{"compound": "argutite (germanium dioxide)", "system": "Ge-site Cu, 1 in 8", "method": "r²SCAN+D3(BJ)", "substitution energy E_sub [eV]": 5.53}
{"compound": "orthorhombic Ni3Pt2GeSi3", "space_group": "Amm2", "method": "DFT-PBEsol", "density of states within about 0.4 eV of the Fermi energy [states/eV per atom]": 0.372}
{"compound": "orthorhombic Al4Ni2Ru3Nb", "space_group": "Amm2", "method": "DFT-PBEsol", "K0 [GPa]": 207}
{"compound": "monoclinic Al2CoPt2Pd4", "space_group": "Cm", "method": "EAM (force field)", "remark": "doubtful: it relaxed to a cell whose proportions differ from the given one's by over 8%", "mean atomic volume [A^3/atom]": 14.5}
{"compound": "hexagonal AgSrP (11-20)", "space_group": "P63/mmc", "system": "6.5 Å film", "method": "DFT-r2SCAN", "surface energy per unit area [J/m^2]": 1.02}
{"compound": "Fe2CoNi2", "space_group": "R-3m", "method": "r²SCAN+rVV10", "remark": "doubtful: it includes the strain energy of another functional's geometry", "formation enthalpy [eV per atom]": 0.00}
{"compound": "C49 TiSi2", "space_group": "Cmcm", "method": "DFT-r2SCAN", "a [Å]": 3.528, "lattice parameter b [Å]": 13.51, "c lattice constant [Å]": 3.565, "ρ [g cm⁻³]": 4.066, "mean distance to the closest neighbouring atom [Å]": 2.489, "separation of the closest pair of atoms [Å]": 2.379, "expt.": "density 3.9 g/cm³ (C49); TiSi2 (Cmcm): a = 3.55, b = 13.49, c = 3.55 Å (film, X-ray diffraction, on the paper's own axes)"}
{"compound": "orthorhombic PbCa4GeO8", "space_group": "Cmmm", "method": "DFT-PBEsol", "remark": "doubtful: it relaxed to a cell whose proportions differ from the given one's by over 8%", "theoretical band gap [eV]": 1.92}
{"compound": "tetragonal AlIr2ZrCa", "space_group": "I-4m2", "method": "DFT-r2SCAN", "theoretical band gap [eV]": 0.00}
{"compound": "cubic PtFe3", "space_group": "Pm-3n", "system": "Pt-site Au, 1 in 8", "method": "DFT-r2SCAN", "density of states within about 0.4 eV of the Fermi energy [states/eV per atom]": 0.515, "spin polarisation in the vicinity of the Fermi level [%]": -49.84, "net magnetic moment of the simulation cell (spin only) [μ_B]": 72.46, "max. atomic spin moment ms [μ_B]": 2.952}
{"compound": "trigonal VTa5CN5", "space_group": "P3m1", "system": "neutral Ta vacancy (site 4 of 5), 48-atom cell", "method": "DFT-HSE06", "density of states within about 0.4 eV of the Fermi energy [states/eV per atom]": 0.161}
{"compound": "monoclinic AgRhTe4", "space_group": "P2/m", "method": "DFT (LDA)", "density of states within about 0.4 eV of the Fermi energy [states/eV per atom]": 0.392}
{"compound": "B2 ruthenium aluminide", "space_group": "Pm-3m", "system": "Al-site Re, 1 in 16", "method": "r²SCAN+SOC", "substitution energy E_sub [eV]": 0.88}
{"compound": "rhombohedral MoTa4 (0001)", "space_group": "R-3m", "system": "4.7 Å film", "method": "DFT-r2SCAN", "mean distance to the closest neighbouring atom [Å]": 2.563, "distance between the top and bottom atomic planes of the slab [Å]": 3.382, "separation of the closest pair of atoms [Å]": 2.506}
{"compound": "MgAs3P", "space_group": "Pc", "method": "SCAN+rVV10", "remark": "doubtful: it includes the strain energy of another functional's geometry", "excess enthalpy over a mechanical mixture of P21/c MgP4 and P21/c MgAs4 [meV/atom]": 24.88}
{"compound": "BeZn2Se2Te", "space_group": "P3m1", "system": "(11-20) surface, 6.0 Å film", "method": "r²SCAN+D3(BJ)", "electron affinity [eV]": 3.66}